{"formula": "HfTiHg", "sg": "P4/nmm", "xc": "PET-OMAD-S (machine-learned potential)", "remark": "without LO-TO splitting", "highest optical phonon frequency at Γ [1/cm]": 240}
{"formula": "Zn3S2Te", "sg": "R3m", "xc": "Stillinger-Weber (force field)", "remark": "without LO-TO splitting", "highest optical phonon frequency at Γ [1/cm]": 445}
{"formula": "GaAl2N3", "sg": "P3m1", "case": "+2% (0001) biaxial strain", "xc": "r2SCAN", "remark": "without LO-TO splitting", "highest optical phonon frequency at Γ [1/cm]": 781}
{"formula": "Ga2AlB2P5", "sg": "R3m", "case": "lattice fixed to that of Ga2AlB2As5", "xc": "PBEsol", "remark": "without LO-TO splitting", "highest optical phonon frequency at Γ [1/cm]": 680}
{"formula": "ordered CdS0.75Te0.25", "sg": "Cm", "case": "uniaxial strain ∥ [100]: -1.5%, transverse dimensions constant", "xc": "r2SCAN", "remark": "without LO-TO splitting", "highest optical phonon frequency at Γ [1/cm]": 285}
{"formula": "ZnSn3O4", "sg": "Pmm2", "xc": "rVV10", "remark": "without LO-TO splitting", "highest optical phonon frequency at Γ [1/cm]": 509}
{"formula": "SrPdBr6", "sg": "R-3", "xc": "N12", "remark": "without LO-TO splitting", "highest optical phonon frequency at Γ [1/cm]": 235}
{"formula": "HgSc4As4Se", "sg": "R3m", "xc": "PET-OMAD-S+D3(BJ) (machine-learned potential)", "remark": "without LO-TO splitting", "highest optical phonon frequency at Γ [1/cm]": 297}
{"formula": "Pb3Zn2S4Te", "sg": "R3m", "xc": "PET-MAD-S 1.6 (machine-learned potential)", "remark": "without LO-TO splitting", "highest optical phonon frequency at Γ [1/cm]": 300}
{"formula": "MgCd5S4Te2", "sg": "P1", "xc": "HSE06", "remark": "without LO-TO splitting", "highest optical phonon frequency at Γ [1/cm]": 327}
{"formula": "Sc3O", "sg": "P6322", "xc": "PBEsol", "remark": "without LO-TO splitting", "highest optical phonon frequency at Γ [1/cm]": 362}
{"formula": "Mg3ZnSi2O8", "sg": "P-3m1", "xc": "r2SCAN", "remark": "without LO-TO splitting", "highest optical phonon frequency at Γ [1/cm]": 986}
{"formula": "Tl3VSe4", "sg": "I-43m", "xc": "PBEsol", "remark": "without LO-TO splitting", "highest optical phonon frequency at Γ [1/cm]": 373, "observed": "highest zone-centre phonon = 366 cm⁻¹ (at 300 K, by Raman spectroscopy)"}
{"formula": "BaPb3O4", "sg": "I4mm", "xc": "r2SCAN", "remark": "doubtful: it relaxed to a cell whose proportions differ from the given one's by over 8%; without LO-TO splitting", "highest optical phonon frequency at Γ [1/cm]": 466}
{"formula": "RbSc2Cl7", "sg": "Cmmm", "case": "-3% (001) biaxial strain", "xc": "r2SCAN+D3(BJ)", "remark": "without LO-TO splitting", "highest optical phonon frequency at Γ [1/cm]": 352}
{"formula": "chalcopyrite copper indium telluride", "case": "strained +3.6% in shear between [110] and [001]", "xc": "CHGNet 0.3.0 (machine-learned potential)", "remark": "without LO-TO splitting", "highest optical phonon frequency at Γ [1/cm]": 142}